{"formula": "β-Cr2N", "case": "(10-10) surface plane, 8.2 Å thick film", "xc": "DFT (r2SCAN)", "calculated band gap [eV]": 0.00, "experiment": "bulk Cr2N (P-31m): band gap 0 eV (metallic, no gap)"}
{"formula": "InSn2Se4", "sg": "I-42d", "xc": "DFT (r2SCAN)", "calculated band gap [eV]": 0.00}
{"formula": "trigonal Al6N5As", "sg": "P31m", "xc": "HSE12", "calculated band gap [eV]": 4.32}
{"formula": "orthorhombic InGa2As2Sb", "sg": "Imm2", "xc": "hybrid DFT (HSE06)", "calculated band gap [eV]": 0.32}
{"formula": "HfS2", "sg": "R-3m", "xc": "TPSSh", "calculated band gap [eV]": 1.69, "experiment": "HfS2 (phase not stated): band gap 1.96 eV (single crystal, 298 K, indirect, E perpendicular to c, optical transmission)"}
{"formula": "cubic Cs2KIrF6", "sg": "Fm-3m", "case": "(1 1 0) surface plane, 6.4 Å thick film", "xc": "HISS", "calculated band gap [eV]": 4.28}
{"formula": "tetragonal ZrS", "sg": "P4/nmm", "xc": "DFT (r2SCAN)", "calculated band gap [eV]": 0.00, "experiment": "ZrS (NaCl type, Fm-3m): band gap 0 eV (a metal, no gap)"}
{"formula": "monoclinic Ga2AlInAs3Sb", "sg": "Cm", "xc": "M05-2X", "calculated band gap [eV]": 2.89}
{"formula": "tetragonal CaSc4Ga5", "sg": "P4/mmm", "case": "(1 0 1) surface plane, 9.9 Å thick film", "xc": "hybrid DFT (HSE06)", "calculated band gap [eV]": 0.00}
{"formula": "trigonal CrMoCN", "sg": "P-3m1", "xc": "r2SCAN+rVV10", "calculated band gap [eV]": 0.00}
{"formula": "monoclinic Ti2Br4ICl", "sg": "Pm", "xc": "HSE06+D3(BJ)", "calculated band gap [eV]": 1.51}
{"formula": "La3LuAl4O12", "sg": "Im-3m", "xc": "hybrid DFT (HSE06)", "calculated band gap [eV]": 4.83}
{"formula": "Co2Pt2Ni7", "sg": "C2/m", "case": "(100) surface, 11.4 Å film", "xc": "hybrid DFT (HSE06)", "calculated band gap [eV]": 0.00}
{"formula": "MoRh2Zn", "sg": "P4/mmm", "xc": "PBEsol+DMFT", "calculated band gap [eV]": 0.00}
{"formula": "TiCuAl2", "sg": "R-3m", "case": "(11-20) surface, 4.2 Å film", "xc": "r2SCAN+D3(BJ)", "calculated band gap [eV]": 0.00}
{"formula": "orthorhombic TiCu4", "sg": "Pnma", "case": "(0 0 1) surface plane, 6.4 Å thick film", "xc": "vdW-DF-cx", "calculated band gap [eV]": 0.00}
{"formula": "monoclinic Fe3Pt2Ni5", "sg": "P2/m", "xc": "PBEsol+DMFT", "calculated band gap [eV]": 0.00}
{"formula": "Gd2O3", "case": "(0001) thin film, approximately 12 Å thick", "xc": "HSEsol", "calculated band gap [eV]": 5.17}
{"formula": "orthorhombic TaWN2", "sg": "Cmc21", "xc": "hybrid DFT (HSE06)", "calculated band gap [eV]": 0.00}
{"formula": "monoclinic GaAlTe3", "sg": "Cc", "case": "(0 1 0) surface plane, 18.9 Å thick film", "xc": "LAK", "calculated band gap [eV]": 1.04}
{"formula": "BaPtGa3", "case": "(100) thin film, ca. 11 Å thick, outermost gallium exchanged for germanium", "xc": "hybrid DFT (HSE06)", "calculated band gap [eV]": 0.00}
{"formula": "MgZn3Te4", "sg": "P3m1", "xc": "hybrid DFT (HSE06)", "calculated band gap [eV]": 2.21, "experiment": "MgZn3Te4 (alloy, F-43m): band gap 2.4 eV (UV-vis-NIR transmittance)"}
{"formula": "Heusler MgNi2Sb", "case": "(1 1 0) surface plane, 8.6 Å thick film", "xc": "PBEsol+DMFT", "calculated band gap [eV]": 0.00}
{"formula": "cubic AuZnGe", "sg": "F-43m", "case": "(1 1 0) surface plane, 10.7 Å thick film", "xc": "hybrid DFT (HSE06)", "calculated band gap [eV]": 0.00}
{"formula": "PdPb2", "sg": "I4/mcm", "xc": "OFR2", "calculated band gap [eV]": 0.00, "experiment": "band gap 0 eV (C16, a metal, no gap)"}
{"formula": "rhombohedral Tl2O", "sg": "R-3m", "xc": "rev-vdW-DF2", "calculated band gap [eV]": 0.49}
{"formula": "tetragonal YbPd2Pt", "sg": "P4/mmm", "xc": "HSE12s", "calculated band gap [eV]": 0.00}
{"formula": "trigonal PtCuAl", "sg": "P-3m1", "case": "(11-20) surface plane, 4.2 Å thick film", "xc": "hybrid DFT (HSE06)", "calculated band gap [eV]": 0.00}
{"formula": "rhombohedral ZnGeN2", "sg": "R3m", "case": "(11-20) surface plane, 6.4 Å thick film", "xc": "hybrid DFT (HSE06)", "calculated band gap [eV]": 1.82, "experiment": "bulk ZnGeN2 (orthorhombic, Pna21): band gap 3.3 eV (direct)"}
{"formula": "orthorhombic Ir5Pt", "sg": "Cmmm", "case": "(0 1 0) surface plane, 17.3 Å thick film", "xc": "HSEsol", "calculated band gap [eV]": 0.00}
{"formula": "B20 PdGa", "case": "(0 0 1) surface plane, 12.2 Å thick film", "xc": "hybrid DFT (HSE06)", "calculated band gap [eV]": 0.00}
{"formula": "trigonal Ir3Si2", "sg": "P-3m1", "xc": "hybrid DFT (HSE06)", "calculated band gap [eV]": 0.00}